Computed values

Compound  Space group  System  Functional  Result  measured
SrHI3O9  P2_1/c, No. 14  -  PBEsol  volume per atom 14.5 Å^3/atom  -
Cs2MgGe3Se8  P2_12_12_1, No. 19  on the r2SCAN+rVV10 structure  TASK  computed electronic band gap 2.50 eV  band gap = 2.04 eV (orthorhombic)
LaOBr  P4/nmm, No. 129  -  r2SCAN+D4  computed electronic band gap 4.25 eV  band gap = 5.35 eV (powder, diffuse reflectance)
palmierite-type Sr3(PO4)2  -  -  r2SCANh  computed smallest direct gap 7.56 eV  -